| crystal | space group | system | theory | result | expt. |
|---|---|---|---|---|---|
| 2H-TaS2 | - | - | PBE+D3(BJ) | mean atomic volume 18.9 A^3/atom | volume = 19.18 Å³/atom (diffraction) |
| trigonal Ga2AlAs3 | P3m1, #156 | uniaxial strain ∥ [11-20]: +2%, transverse dimensions constant | HSE06 | computed VBM–CBM gap 1.38 eV | - |